Computed values

Within r2SCAN, a neutral O vacancy (next to 1 Ge and 2 Sn) in SnGeO4 (space group Pnc2) (24-atom cell) is found to have a mean outward displacement of first-shell atoms from the defect site of -0.071 Å and a maximum host-atom displacement of 0.377 Å.
Within LDA, Ta on the Ti site (TaTi) (site 2 of 2) in trigonal Ti2Si3C5 (space group P3m1) (1 out of 6) is found to have a theoretical max. energy gap near E_F of 0.920 eV and a theoretical electronic gap between occupied and empty levels of 0.000 eV.
Within PET-OMat-S (machine-learned potential), a neutral Si-site vacancy (v_Si) in A15 V3Si (Si-rich limit, 32-atom supercell) is found to have a formation energy E_f of 4.6 eV.
tetragonal Fe2PtNi9 (space group P4/mmm) was studied in MACE-MPA-0 (machine-learned potential), where its VRH shear modulus G equals 97.27 GPa, its Young's modulus (Voigt–Reuss–Hill average) equals 253.1 GPa, its elastic stiffness constant C11 equals 293.0 GPa, its elastic stiffness constant C12 equals 172.2 GPa, its elastic stiffness constant C13 equals 168.5 GPa and its elastic stiffness constant C33 equals 303.5 GPa.
Ga5P3As2 (space group R3m) was studied in PBE, where its lowest Γ-point phonon frequency excluding acoustic modes (imaginary reported as negative) equals 47.44 1/cm.
Within r2SCAN+D4, the (100) surface of Cd2ZnS3 (space group C2) (18.0 Å film) (remark: doubtful: it includes the strain energy of another functional's geometry) is found to have an E_surf of 0.6 J/m^2.
A (110) slab of cubic AlAs (film 18.1 angstroms in thickness) was studied in PBE+D3 (remark: doubtful: it includes the strain energy of another functional's geometry), where its E_surf equals 0.9 J/m^2.
Within MACE-MPA-0 (machine-learned potential), monoclinic In2Al3P2As3 (space group Cm) is found to have a compression modulus of 75 GPa.
Within PBE+D3(BJ), a two-dimensional crystal of monoclinic Sn4S5Se3 (space group Pm) (2 layers thick) is found to have a theoretical electronic band gap of 0.8 eV. Measurements on bulk SnS1.25Se0.75 (alloy, P-3m1) find an optical gap of 1.71 eV (300 K, piezoreflectance).
A neutral Se-site vacancy (VSe) (next to 3 Cd and 1 Zn) in trigonal ZnCd2Se2Te (space group P3m1) (supercell size: 24 atoms) was studied in r2SCAN, where its theoretical max. energy gap near E_F equals 1.490 eV and its theoretical electronic gap between occupied and empty levels equals 1.490 eV.
A (11-20) slab of rhombohedral ZnSiAsSb (space group R3m) (film 6.1 angstroms in thickness) was studied in PBE, where its work function Φ equals 4.8 eV.
The (0001) surface of Ga (space group R-3m) (12.3 Å film) was studied in PBEsol, where its E_surf equals 0.8 J/m^2. As measured, Ga (Cmce) has a mean surface energy of 0.767 J/m² (283 to 293 K).
Mn on the Ru site (MnRu) in orthorhombic RuB2 (space group Pmmn) (1 out of 8) was studied in PBEsol, where its DOS near E_F (about ±0.4 eV) equals 0.229 states/eV per atom.
Within PBE, a (100) slab of monoclinic TiWNi4 (space group C2/m) (film 7.8 angstroms in thickness) is found to have an E_surf of 2.5 J/m^2.
A neutral Si vacancy (site 2 of 4) in ZrTiSi4 (space group Amm2) (30-atom cell, from the pure elements) was studied in revPBE (remark: doubtful: it includes the strain energy of another functional's geometry), where its formation energy E_f equals 0.7 eV.
Within HSEsol, a (11-20)-oriented slab of Sb (~11 Å thick, outermost Sb replaced by Ge) (remark: doubtful: this k-mesh is coarse for a metal) is found to have a work function Φ of 4.4 eV.
triclinic Hf3ZrO8 (space group P1) was studied in MACE-MPA-0 (machine-learned potential), where its compression modulus equals 201 GPa.
orthorhombic TiIrO4 (space group Cmmm) was studied in vdW-DF-cx, where its DOS near E_F (about ±0.4 eV) equals 0.358 states/eV per atom.
A neutral Li-site vacancy (VLi) in a sheet of LiOH (supercell size: 24 atoms) was studied in PBE, where its vertical height h between the lowest and highest atoms equals 4.209 Å, its mean outward displacement of first-shell atoms from the defect site equals -0.047 Å and its maximum host-atom displacement equals 1.332 Å.
Within TPSS, Ga on the Nb site (GaNb) in cubic NbC (space group F-43m) (1 out of 16) (remark: doubtful: it includes the strain energy of another functional's geometry) is found to have a substitution energy of 1.7 eV.
A sheet of Janus PtSSe (space group P3m1) (1 layer) was studied in PET-OMat-S (machine-learned potential) (remark: doubtful: it includes the strain energy of another functional's geometry), where its ΔH_f equals -0.4 eV atom⁻¹.
Within r2SCAN, hexagonal WN (space group P-6m2) is found to have a ΔH_f of -0.2 eV atom⁻¹. When it is measured, the formation enthalpy is -24.5 kJ/mol (δ, WC-type, 298 K).
Within optB88-vdW, the (001) surface of ε-FeSi (space group P213) (4.4 Å film) is found to have a work function Φ of 4.4 eV.
A (11-20) slab of trigonal TlGaPAs (space group P3m1) (film 8.2 angstroms in thickness) was studied in PBEsol, where its valence band maximum below the vacuum level equals 5.1 eV.
tetragonal CdAlGaSe4 (space group I-4) was studied in LDA, where its compression modulus equals 42 GPa.
Br on the S site (BrS) (site 2 of 4) in orthorhombic W3MoS8 (space group Pmm2) (1 out of 16) was studied in PBE+D3(BJ), where its substitution energy equals 1.9 eV.
A (111) slab of cubic Ca2OsH6 (space group Fm-3m) (film 12.4 angstroms in thickness) was studied in PET-MAD-S 1.6 (machine-learned potential), where its E_surf equals 0.6 J/m^2.
Within vdW-DF2, hexagonal Ta4ZnSiC2 (space group P-6m2) is found to have a DOS near E_F (about ±0.4 eV) of 0.420 states/eV per atom.
The (010) surface of HfZrO4 (space group P21/m) (3.6 Å film) was studied in PBEsol, where its theoretical E_g (direct) equals 3.564 eV.
Within PBE, cubic Sc3InN4 (space group Pm-3m) is found to have a Debye temperature from elastic constants of 706.5 K.
Within PET-OMAD-S (machine-learned potential), a neutral Zn-on-Mg antisite in MgZn3S2Se2 (space group P3m1) (32-atom cell, from the pure elements) is found to have a formation energy E_f of 1.2 eV.
Neutral F in an interstitial position (F_i) in graphite (C) (space group P63/mmc) (supercell size: 36 atoms) was studied in rev-vdW-DF2, where its theoretical electronic gap between occupied and empty levels equals 0.000 eV.